Calculated properties

Experimentally, RhSn2 (I4/mcm) has a volume of 19.37 Å³/atom (diffraction). PBE gives RhSn₂ intermetallic (space group I4/mcm) an atomic volume of 20.2 Å3/atom.